Simulation summary

At the PBE level, Mg4Se3Te in P3m1 shows a volume of 29 Å³/atom. At the PET-MAD-S 1.6 (machine-learned potential) level, Al$_{2}$Ga$_{2}$InSb$_{5}$ in R3m (-1% biaxial strain parallel to (0001)) shows an energy relative to the unstrained cell of 2.013 meV/atom and a mean in-plane stress, positive in tension of -1.065 GPa. According to PBEsol, strontium orthoplumbate in Pbam (uniaxial [100] strain of +0.75%) has a volume of 16 Å³/atom. When unstrained Sr2PbO4 (Pbam) is measured, the volume is 15.47 Å³/atom (diffraction). At the LDA level, SiS2-type beryllium chloride shows an electron effective mass of 0.37 m_e. At the PW91 level, Sn$_{3}$ScSi$_{4}$ in Pm$\bar{3}$m (+1.5% biaxial strain parallel to (001)) shows a density of states within about 0.2 eV of the Fermi level of 0.617 states/eV per atom. According to PBEsol, Na4Au2SbAs in Amm2 (-0.75% biaxial strain in the (100) plane) (remark: doubtful: the gap is so narrow that the bands may be inverted) has a hole mass (harmonic mean over directions) of 0.257 m_e. According to PBE, ordered GaAs$_{0.6}$Sb$_{0.4}$ in R3m (-0.5% biaxial strain parallel to (0001)) has a volume of 26 Å³/atom. According to PBE, HgSrOTe in Cmcm has a calculated band gap of 0.2 eV. According to PBEsol, ε-dititanium nitride in P4$_{2}$/mnm has a density of states within about 0.2 eV of the Fermi level of 0.492 states/eV per atom. At the r2SCAN level, hcp tin in P6$_{3}$/mmc (P = 4.5 GPa) (remark: doubtful) shows a mean Fermi velocity of 13.90 10⁵ m/s. According to RPBE, a 2D sheet of WHfS$_{2}$Se$_{2}$ has a density of states within about 0.2 eV of the Fermi level of 0.534 states/eV per atom. According to r2SCAN, Sn$_{6}$S$_{5}$Se in C2/m has a calculated band gap of 0.0 eV. At the PBEsol level, a 2D sheet of Ti$_{2}$HfSe$_{5}$Te shows a density of states within about 0.2 eV of the Fermi level of 0.284 states/eV per atom. According to LDA, Co$_{4}$NbTi in F$\bar{4}$3m has a density of states within about 0.2 eV of the Fermi level of 1.584 states/eV per atom and a largest spin moment on one atom of 0.000 μB. At the PBEsol level, Ga$_{2}$Ni$_{9}$Nb in P4/mmm shows a density of 9.345 g/cm³, a mean distance to the nearest neighbour of 2.494 Å, a lattice constant a of 3.576 Å, a lattice constant c of 10.57 Å and a mean distance from the Ga site to its 12 nearest neighbours of 2.507 Å. At the PBE level, a 2D sheet of copper(II) chloride (biaxially strained in plane by +2%) shows a mean distance to the nearest neighbour of 2.294 Å, a height between the outermost atoms of 2.695 Å, a shortest distance from Cu to its first shell of neighbours of 2.294 Å and a longest distance from Cu to its first shell of neighbours of 2.294 Å.